Computed values

Ti2MoAl (#225) by MVS -> calculated energy gap 0.00 eV
Cu3Au-type Pd3Sn, +3.6% biaxial strain in the (001) plane, other dimensions held by PET-OMat-S (machine-learned potential) -> E_strain 37.26 meV/atom, average in-plane normal stress (+ tensile, − compressive) 9.243 GPa
C2F6S (#11), at 4 GPa by PET-MAD-S 1.6+D3(BJ) (machine-learned potential) (remark: without LO-TO splitting) -> highest phonon wavenumber at q = 0 (without LO–TO splitting) 1818 cm^-1
ZrVB4 (#71) by LDA -> density of states within about 0.2 eV of the Fermi energy 0.391 states/eV per atom
chalcopyrite CuInS2 (#122), -2% biaxial strain in the (100) plane by B3LYP -> cell volume per atom 22.3 A^3/atom; vs expt.: unstrained CuInS2 (I-42d): volume 21.04 Å³/atom (diffraction)
Sc2InAl3N6 (#164) by HSE06 -> E_form -1.25 eV/atom
Cu2GeS4 (#121) by PBEsol -> E_form -0.25 eV/atom
ICl (#63) by RS-DDH+SOC -> calculated energy gap 3.37 eV